Crystal  Symmetry  System  Method  Remark  Result  expt.
Ba4SbCl5  Immm, orthorhombic  -  HSE06  -  computed smallest direct gap 1.953 eV  -
LaKO2  R3m, rhombohedral  -  RS-DDH  -  computed smallest direct gap 6.420 eV  -
rocksalt strontium oxide  Fm-3m, cubic  -2.4% uniaxial strain along [111]  r2SCAN  -  computed smallest direct gap 3.838 eV  unstrained SrO (NaCl type, Fm-3m): smallest direct gap = 5.79 eV (single crystal, 2 K, direct gap at X point)
W2CrSe4Te2  P3m1  -1.2% uniaxial strain along [0001]  HSEsol  not the ground state; doubtful  computed smallest direct gap 1.183 eV  -
AlIn4CuSe8  P-42m, tetragonal  -  PBEsol  -  computed smallest direct gap 0.297 eV  -
Al3Ba3Ge2SbO14  P321, trigonal  -  optB86b-vdW  -  computed smallest direct gap 3.779 eV  -
AgMgCsS2  Cmme, orthorhombic  -  HSE06  -  computed smallest direct gap 3.389 eV  -
Bi2Pb2STe4  R3m, rhombohedral  -  HSE06  -  computed smallest direct gap 0.552 eV  -
antimony pentoxide  C2/c, monoclinic  -  HSE06  -  computed smallest direct gap 2.464 eV  -
Hf3Si3N8  R-3m  -  vdW-DF3-opt2  -  computed smallest direct gap 1.853 eV  -
NaSbTe2  R3m, rhombohedral  -  HSE06  -  computed smallest direct gap 1.458 eV; hole mass (harmonic mean over directions) 0.491 m_e  NaSbTe2 (alloy, Fm-3m): band gap = 0.47 eV
palmierite-type Ba3P2O8  -  -  AM05  -  computed smallest direct gap 5.382 eV  -
beryllium oxide  P4_2/mnm, tetragonal  +2.4% biaxial strain in the (100) plane  TASK  -  computed smallest direct gap 9.204 eV  unstrained BeO (wurtzite, P63mc): band gap = 10.6 eV
Cu2BeBr4  I-42m, tetragonal  -  SCAN+rVV10  -  computed smallest direct gap 2.295 eV  -
HgMg3S4  P-43m, cubic  at 3 GPa  HSE06  -  computed smallest direct gap 3.154 eV  -
PbCl4  C2/c  at 3 GPa  mBJ  -  computed smallest direct gap 2.280 eV  -
In2KClBr2  I4/mmm, tetragonal  -  GW (G0W0 from r2SCAN)  -  computed smallest direct gap 2.919 eV  -
Pt2TiS2Se4  Cm, monoclinic  -  optB88-vdW  -  computed smallest direct gap 0.462 eV  -
magnesium gallium selenide  I-42m, tetragonal  on the lattice of MgAl2Se4  LC-ωPBE  -  computed smallest direct gap 6.794 eV  unstrained MgGa2Se4 (defect chalcopyrite-like, tetragonal, I-4): band gap = 2.96 eV (powder, 300 K, UV-Vis-NIR diffuse reflectance)
Pt2HfSe6  R-3, rhombohedral  -  DD-RSH-CAM  -  computed smallest direct gap 1.567 eV  -
La2YScO6  P-6m2  -  TASK  -  computed smallest direct gap 3.088 eV  -
AlGaN2  P4/mmm, tetragonal  -  LMBJ  -  computed smallest direct gap 3.827 eV  -
CdThNAs  R-3m, rhombohedral  +1.5% uniaxial strain along [11-20], other dimensions held  r2SCAN  -  computed smallest direct gap 0.932 eV  -
HgZn2CdSeTe3  Cm, monoclinic  +2% biaxial strain in the (001) plane  HSE06  -  computed smallest direct gap 1.136 eV; energy relative to the unstrained cell 3.913 meV/atom; mean in-plane stress, positive in tension 1.012 GPa  -